Simulation summary

compound; space group; case; experiment; theory; remark; result
LaAu2Cu2; I4/mmm; -; -; SOGGA; -; average DOS within approximately ±0.2 eV of the Fermi level 0.418 states/eV per atom
BaCdPt2Ga; I-4m2; -; -; HSEsol; -; minimum optical phonon frequency ω_min at the Γ point (imaginary modes negative) 61.04 1/cm
half-Heusler HfIrBi; -; -; -; LDA; -; "longitudinal acoustic velocity (polycrystalline average) 3.994 km/s; isotropic aggregate VS 2.005 km/s; ΘD (elastic) 242.3 K"
Tl2ThSnS4; P2/m; -; -; HSE; doubtful: it includes the strain energy of another functional's geometry; E_f -1.08 eV/atom
MgPb2S3; Immm; -; -; GGA-PBEsol; -; volume 23.0 Å³/atom
TaCr2; Fd-3m; -; -; LDA; without LO-TO splitting; highest phonon wavenumber at q = 0 (without LO–TO splitting) 431 1/cm
MgZn3Se2Te2; P3m1; -; -; SevenNet-0 (machine-learned potential); -; bulk modulus K 45 GPa
wurtzite SiGe; P63mc; -1.2% biaxial strain in the (0001) plane; Si0.5Ge0.5 (alloy, amorphous): optical gap = 1.45 eV (film, hydrogenated a-Si,Ge:H, about 50 at.% Ge, glow discharge, Tauc plot); LDA; -; calculated VBM–CBM gap 0.29 eV
ordered Ba0.8Sr0.2Te; R-3m; +3.6% uniaxial strain along [0001]; -; HSE; -; "calculated lowest direct bandgap 2.742 eV; strain energy 5.935 meV atom⁻¹; uniaxial tensile stress (negative in compression) 1.290 GPa"
ordered W0.75Mo0.25; Fm-3m; -; -; LDA; -; volume 15.3 Å³/atom
lithium aluminum tetrafluoride (LiAlF4); Cmmm; -; -; r²SCAN; -; "calculated density 3.165 g cm⁻³; mean nearest-neighbour distance 1.820 Å; a-axis lattice constant 6.155 Å; unit cell dimension c 2.849 Å; mean distance d_avg of the 6 nearest atoms from the Al site 1.822 Å"
NbSnS4; P2/m; -; -; rVV10; -; "average DOS within approximately ±0.4 eV of the Fermi level 0.368 states/eV per atom; highest phonon frequency at q = 0 for the cell used in the calculation 320.2 1/cm"
TiHfCAs; P63mc; on the lattice of TiNbCAs; -; r²SCAN+SOC; -; calculated VBM–CBM gap 0.00 eV
RbCs2K2F5; C2/m; -; -; r²SCAN; -; "average high-frequency dielectric constant 2.126; polarization-averaged long-wavelength refractive index 1.458"
MoRu2Ni; P4/mmm; -; -; GGA-PBEsol; -; "average DOS within approximately ±0.2 eV of the Fermi level 0.682 states/eV per atom; average band velocity magnitude at EF 4.512 10⁵ m/s; arithmetic mean of the Voigt and Reuss shear moduli 158.7 GPa; Hill Young's modulus EH 405.6 GPa; C11 470.2 GPa; C12 194.0 GPa"
RbZnSb; P-6m2; -; -; GGA-PBEsol; -; volume 32.9 Å³/atom
K2BaCd2O4; C2/m; -; -; r²SCAN; -; volume 19.9 Å³/atom
ZnPbTe2; P-4m2; -; -; SevenNet-l3i5+D3(BJ) (machine-learned potential); -; highest phonon frequency at q = 0 for the cell used in the calculation 172.6 1/cm
V2MoAl; Immm; -; -; GGA-PBEsol; -; average DOS within approximately ±0.4 eV of the Fermi level 1.084 states/eV per atom
Mg4Pt2GaGe; P-6m2; -; -; HSE; doubtful: it includes the strain energy of another functional's geometry; E_f -0.73 eV/atom
ordered Mg0.4Zn0.6Se; R3m; -; -; TM; -; calculated lowest direct bandgap 1.785 eV
rock-salt lead monoselenide; -; -; volume = 28.71 Å³/atom (diffraction); vdW-DF2; -; volume 32.9 Å³/atom
AlSiCN; P3m1; at 8 GPa; -; evGW0@r²SCAN; -; calculated lowest direct bandgap 6.359 eV
KGaSn; P63/mmc; -; -; PET-MAD-S 1.6+D3(BJ) (machine-learned potential); -; E_f -0.29 eV/atom
MgCdZn2S4; Cm; +2.4% biaxial strain in the (001) plane; -; r²SCAN+SOC; -; "strain energy 6.653 meV atom⁻¹; ⟨σ∥⟩ (tension positive) 2.026 GPa"
KIrS2; R3m; +3% uniaxial strain along [0001]; -; LDA; -; "strain energy 4.537 meV atom⁻¹; uniaxial tensile stress (negative in compression) 2.515 GPa"
Ba2SiO4; Fddd; -; Ba2SiO4 (Pnma): refractive index = 1.83 (at 589 nm, greatest principal value, immersion); r²SCAN; -; "minimum optical phonon frequency ω_min at the Γ point (imaginary modes negative) 31.62 1/cm; average high-frequency dielectric constant 3.129; polarization-averaged long-wavelength refractive index 1.769"
Sc2GaN3; Pmmm; -; -; PET-OMat-S (machine-learned potential); -; E_f -1.28 eV/atom
Y2VSbO8; I-4m2; -; -; r²SCAN+D3(BJ)-ATM; doubtful: it includes the strain energy of another functional's geometry; E_f -2.89 eV/atom
NaPtAgGe2; I-4m2; -; -; HSE; -; ΘD (elastic) 111.6 K
Ga4AlAs5; I-4; -; -; GGA-PBEsol; -; volume 22.7 Å³/atom
Li2CdSnS4; I-42m; -1.5% biaxial strain in the (001) plane; unstrained Li2CdSnS4 (orthorhombic, Pmn21): band gap = 3.26 eV; RS-DDH; -; calculated lowest direct bandgap 3.499 eV